GaAlB₂P₄ [Pm, no. 6], (100) plane strained biaxially by -2.4% by BLYP (remark: without LO-TO splitting) → highest phonon wavenumber at q = 0 (without LO–TO splitting) 715 cm^-1
Co₂NiCdN [P4/mmm, no. 123], constrained to the Co₂NiZnN lattice by DFT (PBEsol) (remark: without LO-TO splitting) → highest phonon wavenumber at q = 0 (without LO–TO splitting) 617 cm^-1
8H-SiC [P63mc], at 2 GPa by r²SCAN+D4 (remark: without LO-TO splitting) → highest phonon wavenumber at q = 0 (without LO–TO splitting) 980 cm^-1; vs experiment: SiC (3-layer polytype, F-43m) at ambient pressure: highest zone-centre phonon = 795 cm⁻¹ (Raman)
CdHfN₂ [R3̄m, no. 166], constrained to the MgHfN₂ lattice by HSE06 hybrid DFT (remark: without LO-TO splitting) → highest phonon wavenumber at q = 0 (without LO–TO splitting) 708 cm^-1
WRu2Zn [Fm-3m], at 2.5 GPa by HSE06 hybrid DFT (remark: without LO-TO splitting) → highest phonon wavenumber at q = 0 (without LO–TO splitting) 264 cm^-1
BaTiP₂O₈ [P3̄m1, no. 164] by r2SCAN meta-GGA (remark: without LO-TO splitting) → highest phonon wavenumber at q = 0 (without LO–TO splitting) 1200 cm^-1
CaLa2SnO6 [R3] by DFT (PBEsol) (remark: without LO-TO splitting) → highest phonon wavenumber at q = 0 (without LO–TO splitting) 611 cm^-1
NbPO₅ [P4/nmm, no. 129], (100) plane strained biaxially by -0.8% by SevenNet-0+D3(BJ) (machine-learned potential) (remark: without LO-TO splitting) → highest phonon wavenumber at q = 0 (without LO–TO splitting) 1119 cm^-1